{"compound": "MgHg2Te3", "space_group": "Cc", "method": "r2SCAN+rVV10", "mean on-site interatomic force constant (IFC) for Mg [N/m]": 79, "mean on-site interatomic force constant (IFC) for Hg [N/m]": 62, "mean on-site interatomic force constant (IFC) for Te [N/m]": 100}
{"compound": "Ca2CuO2Br2", "space_group": "I4/mmm", "system": "at 300 K", "method": "r2SCAN+rVV10", "median vg (heat carriers, highest-κ direction) [km s⁻¹]": 2.3, "median lifetime of the phonons responsible for heat conduction along the easiest heat-flow direction [ps]": 3.4}
{"compound": "YPd2F8", "space_group": "C2/m", "method": "DFT (r2SCAN)", "remark": "has imaginary modes; without LO-TO splitting", "highest phonon wavenumber at q = 0 (without LO–TO splitting) [1/cm]": 593}
{"compound": "platinum disulphide", "space_group": "Fd-3m", "method": "DFT (r2SCAN)", "high-frequency relative permittivity": 10.5, "ionic dielectric constant ε_ion": 1.06, "n": 3.24, "birefringence Δn": 0.000, "sub-gap reflectivity R": 0.279, "electronic polarisability [Å³ per formula unit]": 11.3}
{"compound": "SrBi2Al2O7", "space_group": "R32", "method": "DFT (r2SCAN)", "strontium phonon band centre [1/cm]": 125, "bismuth phonon band centre [1/cm]": 110, "aluminum phonon band centre [1/cm]": 479, "oxygen phonon band centre [1/cm]": 432}
{"compound": "CaSn3S4", "space_group": "Pm", "method": "r2SCAN+rVV10 and r2SCAN", "remark": "signs depend on the cell's orientation", "e31 [C/m2]": 0.28, "e32 [C/m2]": -0.11, "e33 [C/m2]": -0.35, "e35 [C/m2]": 0.09}
{"compound": "SrGaPO", "space_group": "P6_3mc", "system": "T/K = 300", "method": "DFT (r2SCAN)", "phonon frequency at 50% of cumulative κ_lat (grain size 100 nm) [1/cm]": 96, "phonon frequency at 90% of cumulative κ_lat (grain size 100 nm) [1/cm]": 172}
{"compound": "spinel MnCr2S4", "space_group": "Fd-3m", "system": "at 600 K", "method": "DFT (r2SCAN)", "frequency at 50% cumulative lattice thermal conductivity [1/cm]": 63, "frequency at 90% cumulative lattice thermal conductivity [1/cm]": 162}
{"compound": "CsLuW2O8", "space_group": "P2/c", "system": "free holes", "method": "r2SCAN + spin-orbit coupling", "remark": "The holes are so heavy that they may hop rather than move in bands, which the calculation assumes", "absolute Seebeck coefficient S(T = 600 K) at doping level N = 1e+18 cm⁻³ [μV K⁻¹]": 831, "absolute Seebeck coefficient S(T = 600 K) at doping level N = 1e+19 cm⁻³ [μV K⁻¹]": 632, "absolute Seebeck coefficient S(T = 600 K) at doping level N = 1e+20 cm⁻³ [μV K⁻¹]": 434, "absolute Seebeck coefficient S(T = 600 K) at doping level N = 1e+21 cm⁻³ [μV K⁻¹]": 238}
{"compound": "K3Cu(CN)4", "space_group": "R3c", "method": "DFT (r2SCAN)", "remark": "without LO-TO splitting", "highest phonon wavenumber at q = 0 (without LO–TO splitting) [1/cm]": 2145, "expt.": "highest zone-centre phonon = 2094 cm⁻¹ (polarized infrared spectroscopy)"}
{"compound": "CuNiF4", "space_group": "P21/c", "method": "r2SCAN+U and HSE06", "highest longitudinal-optic (LO) polar mode frequency [1/cm]": 607}
{"compound": "Sr3AlP3", "space_group": "Cmce", "method": "r2SCAN+rVV10", "mean on-site interatomic force constant (IFC) for Sr [N/m]": 73, "mean on-site interatomic force constant (IFC) for Al [N/m]": 169, "mean on-site interatomic force constant (IFC) for P [N/m]": 106}
{"compound": "(H3O)LiSO4", "space_group": "Pna21", "method": "DFT (r2SCAN)", "largest thin-film piezoelectric coefficient e31,f [C/m2]": 0.18, "maximum thin-film energy harvesting figure of merit [GPa]": 0.61}
{"compound": "C4H5AgN2", "space_group": "P2_1/c", "system": "free carriers (electrons)", "method": "r2SCAN + spin-orbit coupling", "peak thermoelectric power factor per relaxation time at 300 K [×10¹⁰ W/(m K² s)]": 18, "peak thermoelectric power factor per relaxation time at 600 K [×10¹⁰ W/(m K² s)]": 31, "peak thermoelectric power factor per relaxation time at 900 K [×10¹⁰ W/(m K² s)]": 35}
{"compound": "Ag2PdRuF8", "space_group": "P-1", "method": "DFT (r2SCAN)", "constant-volume specific heat capacity at 298 K [kJ/(kg K)]": 0.448}
{"compound": "YScO2S", "space_group": "P4mm", "system": "free holes", "method": "HSE06 + spin-orbit coupling", "peak thermoelectric power factor per relaxation time at 300 K [×10¹⁰ W/(m K² s)]": 41, "peak thermoelectric power factor per relaxation time at 600 K [×10¹⁰ W/(m K² s)]": 87, "peak thermoelectric power factor per relaxation time at 900 K [×10¹⁰ W/(m K² s)]": 110}
{"compound": "stannite CuZn2GaSe4", "space_group": "I-42m", "system": "free carriers (electrons)", "method": "r2SCAN + spin-orbit coupling", "absolute Seebeck coefficient S(T = 300 K) at doping level N = 1e+18 cm⁻³ [μV K⁻¹]": -216, "absolute Seebeck coefficient S(T = 300 K) at doping level N = 1e+19 cm⁻³ [μV K⁻¹]": -73, "absolute Seebeck coefficient S(T = 300 K) at doping level N = 1e+20 cm⁻³ [μV K⁻¹]": -21}
{"compound": "AgScSe2", "space_group": "P-3m1", "method": "hybrid DFT (HSE06)", "high-frequency relative permittivity": 8.91, "n": 2.98, "birefringence Δn": 0.058, "sub-gap reflectivity R": 0.248, "electronic polarisability [Å³ per formula unit]": 15.1}
{"compound": "weberite-type La3TaO7", "system": "free holes", "method": "HSE06 + spin-orbit coupling", "absolute Seebeck coefficient S(T = 300 K) at doping level N = 1e+18 cm⁻³ [μV K⁻¹]": 616, "absolute Seebeck coefficient S(T = 300 K) at doping level N = 1e+19 cm⁻³ [μV K⁻¹]": 418, "absolute Seebeck coefficient S(T = 300 K) at doping level N = 1e+20 cm⁻³ [μV K⁻¹]": 224, "absolute Seebeck coefficient S(T = 300 K) at doping level N = 1e+21 cm⁻³ [μV K⁻¹]": 73}
{"compound": "spinel MnIn2O4", "method": "r2SCAN+U", "Mn–O nearest-neighbor distance [Å]": 2.10, "In–O nearest-neighbor distance [Å]": 2.18}
{"compound": "Mg3InGaO6", "space_group": "R3m", "method": "DFT (r2SCAN)", "remark": "signs depend on the cell's orientation", "e15 [C/m2]": -0.05, "e22 [C/m2]": 0.11, "e31 [C/m2]": -0.08, "e33 [C/m2]": 0.54}
{"compound": "Ba2CaCu2ZnO6", "space_group": "P4/mmm", "method": "DFT (r2SCAN)", "Ba RMS displacement per axis at 0 K [Å]": 0.036, "Ca RMS displacement per axis at 0 K [Å]": 0.046, "Cu RMS displacement per axis at 0 K [Å]": 0.038, "Zn RMS displacement per axis at 0 K [Å]": 0.050, "O RMS displacement per axis at 0 K [Å]": 0.063}
{"compound": "Ca2W3O8", "space_group": "Cm", "system": "at 600 K", "method": "r2SCAN+U", "cubic-to-harmonic force ratio in percent at classical thermal displacements": 18, "four-phonon share of heat-carrying phonon scattering in per cent": 6, "tunnelling contribution as a percentage of thermal conductivity": 7}
{"compound": "BaGa4O7", "space_group": "Pmn2_1", "method": "DFT (r2SCAN)", "√⟨u_a²⟩ of Ba at 298 K [Å]": 0.127, "rms displacement u_rms of Ba along [010] at T = 298 K [Å]": 0.138, "square root of the c-axis mean-square displacement (MSD) of Ba at 298 K [Å]": 0.113, "√⟨u_a²⟩ of Ga at 298 K [Å]": 0.084, "rms displacement u_rms of Ga along [010] at T = 298 K [Å]": 0.090, "square root of the c-axis mean-square displacement (MSD) of Ga at 298 K [Å]": 0.085}